First-principles data

β-silicon nitride by HSE06 hybrid DFT → calculated band gap 5.73 eV; vs experimental value: Si3N4 (amorphous): band gap = 5.0 eV (approximate value)
NbSnS4, sheet, +0.75% uniaxial strain in its plane, at right angles to a shortest lattice vector by DFT (PBEsol) → lattice constant a 3.488 Å, lattice constant b 6.452 Å, mean distance to the nearest neighbour 2.485 Å, height between the outermost atoms 2.874 Å, shortest distance from S to its first shell of neighbours 2.462 Å, longest distance from S to its first shell of neighbours 2.630 Å
SnSi5Ge6 (C2, No. 5), +1% uniaxial strain along [010] by AM05 → hole mass (harmonic mean over directions) 0.117 m_e, energy relative to the unstrained cell 0.688 meV/atom, uniaxial stress, positive in tension 1.001 GPa
WMo2Si6 (C222, No. 21) by DFT (PBEsol) → lattice constant a 4.583 Å, lattice constant b 7.931 Å, lattice constant c 6.585 Å, density 7.551 g/cm³, mean distance to the nearest neighbour 2.555 Å, shortest distance from Mo to its first shell of neighbours 2.563 Å
Zn2AsBr (P2, No. 3), -0.8% biaxial strain in the (001) plane by PBE+D3(BJ) → lattice constant a 6.988 Å, lattice constant b 4.076 Å, lattice constant c 9.440 Å, density 5.291 g/cm³, mean distance to the nearest neighbour 2.416 Å, shortest distance from As to its first shell of neighbours 2.370 Å
In8P5As3 (Pm) by SevenNet-0+D3(BJ) (machine-learned potential) (remark: without LO-TO splitting) → top optical phonon 330 cm-1
ordered Ge0.125Si0.875 (P-4m2, No. 115) by DFT (PBE) → bulk modulus 85 GPa
Ru2Pt (P-3m1, No. 164) by DFT (PBEsol) → density of states within about 0.2 eV of the Fermi level 1.090 states/eV per atom, Drude plasma energy (mean over directions) 6.620 eV, Drude plasma energy (in the basal plane) 7.199 eV, Drude plasma energy (along c) 5.273 eV, resistivity times mean free path, ρλ (mean over directions) 5.617 10⁻¹⁶ Ω m², resistivity times mean free path, ρλ (in the basal plane) 4.791 10⁻¹⁶ Ω m²
SrPbTi2O6 (I4mm), +1.5% uniaxial strain along [100], other dimensions held by DFT (PBE) → calculated smallest direct gap 2.161 eV
chalcopyrite silver gallium telluride by HSE06@PBE → calculated smallest direct gap 1.078 eV; vs experimental value: band gap = 1.32 eV (chalcopyrite, 298 K, direct)
orthorhombic platinum silicide (Pnma, No. 62), +1% biaxial strain in the (001) plane by DFT (PBEsol) → lattice constant a 5.641 Å, lattice constant b 3.643 Å, lattice constant c 5.858 Å, density 12.31 g/cm³, mean distance to the nearest neighbour 2.424 Å, shortest distance from Pt to its first shell of neighbours 2.424 Å; vs experimental value: PtSi (Pnma): a = 5.61, b = 3.6, c = 5.95 Å (powder, X-ray diffraction, on the paper's own axes); unstrained PtSi (orthorhombic, Pnma): density = 12.4 g/cm³ (298 K)
SrCa2F6 (P-3m1, No. 164) by PET-MAD-S 1.6 (machine-learned potential) (remark: without LO-TO splitting) → top optical phonon 386 cm-1
Sc2GaAlO6 (P-6m2) by DFT (PBEsol) → mean electron mass 0.54 m_e
strontium aluminum tantalate (P4/mmm, No. 123), +0.5% biaxial strain in the (001) plane by DFT (PBE) (remark: doubtful) → mean electron mass 0.43 m_e
w-boron nitride (P63mc, No. 186) by r2SCAN meta-GGA → volume 5.9 Å³/atom; vs experimental value: BN (F-43m): volume = 5.91 Å³/atom (diffraction)
LiAgGa2S4 (I-42m, No. 121), +2.4% biaxial strain in the (001) plane by DFT (PBEsol) → volume 20.5 Å³/atom